Computed values

According to DFT-LDA, NiAlSn in F-43m has a formation energy of -0.42 eV/atom.
According to HISS, tetragonal Ta₃MoC₄ in I4/mmm, no. 139 has a calculated band gap of 0.00 eV.
According to DFT (r2SCAN), tetragonal BaAgGa₆ in P4/mmm, no. 123 (remark: doubtful) has a density of states within about 0.2 eV of the Fermi level of 0.311 states/eV per atom.
At the mBJ level, α-O (under 3 GPa pressure) (remark: doubtful) shows a hole mass (harmonic mean over directions) of 6.055 m_e.
According to DFT (PBEsol), tetragonal CoAuAgIn in I4̄m2, no. 119 (under 3 GPa pressure) has a density of states within about 0.4 eV of the Fermi level of 0.775 states/eV per atom and a largest spin moment on one atom of 1.161 μB.
At the DFT (PBEsol) level, tetragonal Ba₂Mg₃Sb₂O₂ in I4/mmm, no. 139 shows a volume of 22.3 Å³/atom.
At the DFT (r2SCAN) level, tetragonal W₃Ru₄Ti in I4/mmm, no. 139 (using the Nb₃Ru₄Ti cell parameters) shows a mean distance to the nearest neighbour of 2.670 Å and a mean distance from the W site to its first shell of neighbours of 2.884 Å.
At the DFT-LDA level, trigonal Sn₅Ge₆C in P3m1, no. 156 shows a density of states within about 0.4 eV of the Fermi level of 0.186 states/eV per atom.
At the SevenNet-0 (machine-learned potential) level, tetragonal Sr₆CSeCl₆ in P4/mmm, no. 123 shows a lowest optical phonon at the zone centre (negative if imaginary) of 30.02 cm⁻¹.
At the DFT (r2SCAN) level, tetragonal CsNaBr₂ in P4/nmm, no. 129 (+0.75% isotropic strain within the (001) plane) (remark: doubtful: the cell isn't fully relaxed) shows a hole mass (harmonic mean over directions) of 1.395 m_e, an energy relative to the unstrained cell of 0.575 meV/atom and a mean in-plane stress, positive in tension of 0.307 GPa.
According to DFT-LDA, D03-ordered Fe₃Al (remark: doubtful) has a magnetocrystalline anisotropy (positive for an easy axis) of 0.000 meV/atom, a magnetocrystalline anisotropy per volume (positive for an easy axis) of 0.000 MJ/m³ and an orbital moment of the most magnetic element of 0.018 μB. Measurements on it find a magnetic anisotropy constant of -0.008 MJ/m³ (298 K, annealed, fully ordered, 13.9 wt% Al).
According to DFT (r2SCAN), orthorhombic FeCoB₂ in Amm2, no. 38 (remark: doubtful) has a net magnetic moment of 0.12 μB/atom.
According to HISS, hexagonal SrAg₄Zn in P6̄m2, no. 187 (+3% isotropic strain within the (0001) plane) has a density of states within about 0.2 eV of the Fermi level of 0.368 states/eV per atom, an energy relative to the unstrained cell of 9.019 meV/atom and a mean in-plane stress, positive in tension of 1.978 GPa.
According to SevenNet-0 (machine-learned potential), monoclinic Fe₂PdMn₆ in C2/m, no. 12 (remark: not the ground state) has a lowest optical phonon at the zone centre (negative if imaginary) of 72.69 cm⁻¹.
According to hybrid DFT (HSE06), trigonal Zr₃CrAl₂C₂ in P3m1, no. 156 (remark: doubtful) has a volume of 16.1 Å³/atom.
According to GW (G0W0@PBEsol), cubic Li₂RhGa in F4̄3m, no. 216 (-1.2% isotropic strain within the (001) plane) has a density of states within about 0.2 eV of the Fermi level of 0.336 states/eV per atom and a mean Fermi velocity of 7.584 10⁵ m/s.
At the hybrid DFT (HSE06) level, hexagonal Ni₃Fe in P6₃/mmc, no. 194 shows a density of states within about 0.2 eV of the Fermi level of 0.262 states/eV per atom, a spin polarisation near the Fermi level of -10.84 %, a shear modulus (Hill average) of 38.80 GPa, a Young's modulus (Hill average) of 108.2 GPa, a largest spin moment on one atom of 3.563 μB and an energy relative to the Pm-3m structure of 81.96 meV/atom. In experiments on Ni3Fe (phase not stated), the ordered moment is 2.91 μB (for Fe).
According to DFT (r2SCAN), Rh2Pt4In7Sn in Pm (+1.6% uniaxial strain along [100]) has a lattice constant a of 7.335 Å, a lattice constant b of 4.138 Å, a lattice constant c of 9.926 Å, a density of 10.85 g/cm³, a mean distance to the nearest neighbour of 2.698 Å and a shortest distance from Rh to its first shell of neighbours of 2.721 Å.
According to PBEsol+DMFT, trigonal LaZrNi₂Ge₂ in P3̄m1, no. 164 has a calculated band gap of 0.00 eV.
According to DFT (r2SCAN), tetragonal PbSiGe₆ in I4̄, no. 82 (-1.5% isotropic strain within the (110) plane) has a volume of 23.8 Å³/atom.
According to DFT (PBEsol), monoclinic Ti₄Co₂CuIn₄ in P2/m, no. 10 has a formation energy of -0.27 eV/atom.
At the DFT (r2SCAN) level, tetragonal FePd₄Ni₄ in I4/mmm, no. 139 (-3% isotropic strain within the (110) plane) shows a density of states within about 0.2 eV of the Fermi level of 0.829 states/eV per atom, a spin polarisation near the Fermi level of -68.68 %, a largest spin moment on one atom of 3.370 μB, an energy relative to the unstrained cell of 19.20 meV/atom and a mean in-plane stress, positive in tension of -8.255 GPa.
At the HSE06+D3 level, monoclinic C₂₂I₁₄ in C2/m, no. 12 shows a volume of 26.1 Å³/atom.
At the DFT (PBEsol) level, hexagonal TiCr₂AlC₂ in P6₃/mmc, no. 194 shows a formation energy of -0.46 eV/atom.
According to hybrid DFT (HSE06), rhombohedral AgBiSe₂ (under 3 GPa pressure) has a lattice constant a of 4.117 Å, a lattice constant c of 19.41 Å, a density of 8.304 g/cm³, a mean distance to the nearest neighbour of 2.855 Å, a shortest distance from Ag to its first shell of neighbours of 2.835 Å and a longest distance from Ag to its first shell of neighbours of 2.835 Å. Measurements on AgBiSe2 (P-3m1) at ambient pressure find a density of 7.95 g/cm³ (300 K, X-ray density). Measurements on AgBiSe2 (R-3m) at ambient pressure find a = 4.165, c = 19.793 Å (diffraction).
According to DFT (r2SCAN), tetragonal Co₂ZrSi₂ in I4/mmm, no. 139 (uniaxially strained by -1% along [100]) has a lattice constant c of 9.625 Å, a density of 6.665 g/cm³, a mean distance to the nearest neighbour of 2.349 Å, a shortest distance from Co to its first shell of neighbours of 2.218 Å, a longest distance from Co to its first shell of neighbours of 2.228 Å and a mean transverse strain of 0.274 %.
At the r2SCAN+D3(BJ) level, tetragonal Ga₂Se₂Te in I4₁md, no. 109 (-0.75% isotropic strain within the (001) plane) shows a hole mass (harmonic mean over directions) of 0.483 m_e.
At the DFT (PBEsol) level, trigonal Ga₄Al₄N₅As₃ in P3m1, no. 156 shows a calculated band gap of 0.00 eV.
At the PET-OMAD-S (machine-learned potential) level, orthorhombic Au₂CuIn in Pmmn, no. 59 shows a bulk modulus of 108 GPa.
According to MACE-MPA-0 (machine-learned potential), tetragonal MgVCo₄Ga₂ in P4/mmm, no. 123 has a shear modulus (Hill average) of 74.84 GPa, a Young's modulus (Hill average) of 195.1 GPa, an elastic constant C11 of 298.7 GPa, an elastic constant C12 of 63.43 GPa, an elastic constant C13 of 139.2 GPa and an elastic constant C33 of 206.7 GPa.
At the hybrid DFT (HSE06) level, D019 WCo₃ (-1.2% isotropic strain within the (0001) plane) shows a calculated band gap of 0.00 eV.
At the DFT (r2SCAN) level, monoclinic Sn₂Ta₂O₇ in C2/m, no. 12 (+3% isotropic strain within the (001) plane) shows a hole mass (harmonic mean over directions) of 0.937 m_e, an energy relative to the unstrained cell of 10.65 meV/atom and a mean in-plane stress, positive in tension of 4.095 GPa.